DFT results

With HSE06@PBE, we obtain for Mg6Sb3As [R-3m] (at 1 GPa) a calculated electronic band gap of 0.73 eV. Calculations on rhombohedral CsGeI$_{3}$ with GW (G0W0 from PBE) yield a calculated electronic band gap of 1.09 eV. In experiments on it, the band gap is 1.63 eV. With HSE06@PBE, we obtain for Li$_{2}$SiO$_{3}$ [Cmc2$_{1}$] (-1.6% (100) biaxial strain) a calculated electronic band gap of 7.43 eV. Calculations on HgCdTe$_{2}$ [P3m1] (under 4 GPa) with GGA-PBE (remark: doubtful: the gap is so narrow that the bands may be crossed or inverted) yield a calculated electronic band gap of 0.09 eV. Calculations on β-Si3N4 [P63/m] (at 4 GPa, started as P63/m) with PBEsol0 yield a calculated electronic band gap of 6.48 eV. In the lab, Si3N4 (amorphous) at ambient pressure shows a band gap of 4.8 eV (photoelectron spectroscopy). With GGA-PBEsol, we obtain for Mo$_{6}$WC$_{7}$ [P-6m2] (+0.8% (11-20) biaxial strain) a calculated electronic band gap of 0.00 eV. Calculations on Co$_{3}$Pd$_{3}$FeMn [Amm2] with LDA yield a calculated electronic band gap of 0.00 eV. Calculations on ZnCu$_{2}$O$_{3}$ [Immm] with GGA-PBE yield a calculated electronic band gap of 0.00 eV. Calculations on SnSiGe$_{2}$ [P3m1] (-1% (0001) biaxial strain) with LDA yield a calculated electronic band gap of 0.00 eV. Calculations on MgSn3O4 [P4mm] (at 8 GPa) with HSE06@PBE yield a calculated electronic band gap of 0.47 eV. Calculations on PdPt$_{4}$ [C2/m] (+1% (001) biaxial strain) with LDA yield a calculated electronic band gap of 0.00 eV. With HSE06@PBE, we obtain for GeCO4 [P2] a calculated electronic band gap of 5.89 eV. With WC, we obtain for Ni$_{5}$Lu [P6/mmm] a calculated electronic band gap of 0.00 eV. Calculations on a nanosheet of HgBr$_{2}$ with LDA yield a calculated electronic band gap of 2.03 eV. With PBEsol0, we obtain for Sn$_{4}$GeSTe$_{4}$ [R3m] a calculated electronic band gap of 0.85 eV. With GGA-PBEsol, we obtain for Ge$_{5}$C$_{3}$ [P3m1] (under 8 GPa) a calculated electronic band gap of 0.00 eV. With HSE06@PBE, we obtain for ZnCdMg$_{2}$Se$_{4}$ [Pm] a calculated electronic band gap of 2.38 eV. With optB88-vdW, we obtain for Zr5S7Se3 [P3m1] (remark: doubtful: the gap is so narrow that the bands may be crossed or inverted) a calculated electronic band gap of 0.13 eV. With GGA-PBEsol, we obtain for Zr$_{3}$HfO$_{8}$ [P-4m2] a calculated electronic band gap of 4.04 eV. Calculations on a nanosheet of ScSbSeTe$_{2}$ with HSEsol yield a calculated electronic band gap of 1.25 eV. With PBE0@PBE, we obtain for SnSi$_{3}$C$_{4}$ [P-43m] (under biaxial strain of +1% in the (111) plane, other dimensions fixed) a calculated electronic band gap of 3.09 eV. With GGA-PBE, we obtain for SnCuHg$_{2}$ [Fm-3m] a calculated electronic band gap of 0.00 eV. With HSE06@PBE, we obtain for ZnSiS$_{3}$ [R3c] (uniaxial strain ε = +2% along [0001]) (remark: doubtful: the step to a band edge, which was taken from another method's bands, may not hold here) a calculated electronic band gap of 0.96 eV. With r²SCAN, we obtain for GaAlO3 [R3c] (+1.5% biaxial strain in the (0001) plane) a calculated electronic band gap of 4.41 eV. In the lab, GaAlO3 (alloy, R-3c) shows a band gap of 6.45 eV (film, XPS energy-loss onset).